BCT-zinc monoxide, [001] axis strained uniaxially by -1% by RPBE => volume 13.4 Å³/atom; vs experimental value: unstrained ZnO (P63mc): volume 11.90 Å³/atom (293 K, diffraction)
rhombohedral Zn6CdSe3Te4 (R3m, no. 160) by PET-OMat-S (machine-learned potential) => volume 27.8 Å³/atom
cubic ZnTlY3P4 (P-43m, no. 215), at a pressure of 2 GPa by LDA => volume 27.0 Å³/atom
hexagonal WTaSe4 (P-6m2, no. 187), [11-20] axis strained uniaxially by -1% by PBE+D3(BJ) => volume 20.5 Å³/atom